Sc3SnSb2 [Cmcm], spin-orbit: if heavy by the Boltzmann equation for a metal (on r²SCAN's electron-phonon coupling, with PBEsol's spin-orbit correction) => phonon-limited resistivity at 300 K in r2SCAN, with any correction for spin-orbit coupling 60.96 μΩ cm, phonon-limited resistivity at 300 K along the best direction 39.93 μΩ cm, ratio of the highest to the lowest resistivity by direction 2.24, mean free path of electrons at 300 K in r2SCAN, with any correction for spin-orbit coupling 9.0 nm, Drude lifetime of the electrons at 300 K in r2SCAN, with any correction for spin-orbit coupling 18.6 fs, resistivity at 300 K of a square wire 8 nm wide in r2SCAN, with any correction for spin-orbit coupling 69.6 μΩ cm
Bi2GeS4 (10-17) [R3m] by r²SCAN+rVV10 => surface energy 0.45 J/m2
CrThN2 [Pmmn] by DFT-r2SCAN => largest atomic moment 2.44 μB, magnetisation 0.00 T, size of the spin polarisation at Fermi level 0.00 %, lead of parallel spins over the best other order -370 meV per magnetic atom
Y5Ga2Sb2 [Cmce] by r²SCAN+rVV10 => formation energy -1.02 eV/atom
TmPd2Si (1 1 1) [Pnma] by DFT-r2SCAN => work function 3.91 eV
Ga4GeSb2Te [I-42m] by HSE06+D3 => magnetic moment 0.00 μB/atom
caesium nitrate [Pmmn] by HSE06+D3 => calculated least direct gap 5.31 eV, density 3.72 g/cm³, energy above competing phases 5 meV/atom [measured: CsNO3 (P31): density 3.66 g/cm³ (298 K)]
Ag2BeSnS4 [I-4] by DD-r²SCANH with spin-orbit coupling => calculated band gap 2.35 eV
rubidium metatitanate [Cmce] by DFT-HSE06 => formation energy -2.47 eV/atom
Mg2Ge3O8 [C2/m] by phonons at Γ and the response to a field (r²SCAN) => static permittivity, as AMSET was given it 9.3, polar phonon's effective energy 82 meV
HgCd2Te3 (0 1 0) [Imm2] by r²SCAN+rVV10 => surface energy 0.31 J/m2
AgMg2AlSe4 (1 0 1) [I-42m] by DFT-r2SCAN => surface energy 0.53 J/m2
Ba3In2O6 [I4/mmm] by DFT-HSE06 => calculated least direct gap 2.84 eV
Sr2RhHfO6 (1 1 1) [C2/m] by DFT-r2SCAN => work function 5.14 eV
perovskite strontium metagermanate by G0W0 with spin-orbit coupling => calculated band gap 2.52 eV [measured: band gap 2.7 eV (cubic perovskite)]
MgPt5Be4 [P4/mmm] by G₀W₀@r²SCAN => lifetime of electrons at 2 eV by G0W0 12.2 fs, inelastic mean free path of electrons at 2 eV by G0W0 12.8 nm, inelastic mean free path of electrons at 5 eV by G0W0 2.5 nm, lifetime of holes at 2 eV by G0W0 18.6 fs, inelastic mean free path of holes at 2 eV by G0W0 8.83 nm
CrZrO4 [I41/amd] by r²SCAN+U => formation energy -2.70 eV/atom
Hf3C2N [Immm] by DFT-r2SCAN => shear modulus 207 GPa, Young's modulus 491 GPa
CaZnO2 [R-3m], (10-14) surface by DFT-r2SCAN => ionization potential 4.68 eV
MgZn2P2 [P-3m1] by DFT-r2SCAN (remark: without LO-TO splitting) => highest zone-center phonon 302 cm-1
Ca2RhPtP2 [Pmc21] by DFT-r2SCAN => volume 17.6 Å³/atom
stillwellite-type barium borophosphate by PBE0 (remark: without LO-TO splitting) => highest zone-center phonon 1209 cm-1
SnO(SeO4) [C2/c], gap: G0W0 by G₀W₀@r²SCAN => calculated least direct gap by G0W0, before the exciton 4.60 eV
Y3Pt [Pnma], (010) surface by DFT-r2SCAN => work function 2.89 eV